Simulation summary

Formula, Symmetry, System, Theory, Calculated smallest direct gap [eV], experiment
LaOBr, #129, -, r2SCAN+D3(BJ), 4.253, "band gap 5.35 eV (powder, diffuse reflectance)"
CClN, I4mm, -, revM06, 9.012, -
CaSe2, #15, -, HSE06, 1.195, -
ZnSrO2, #166, ε_biax = +2% in the (10-10) plane, TASK, 4.290, "ZnSrO2 (Pnma): band gap 3.95 eV (nanostructure, optical absorption edge)"
Cd6MgS7, #160, -, TASK, 2.837, -
ZnCa2O3, #164, -, HSE06, 4.836, -
In3YLa2S6, #12, "under biaxial strain of +2.25% in the (010) plane, other dimensions fixed", HSE12, 2.573, -
PbCsBr3, #63, -, revPBE0, 4.516, -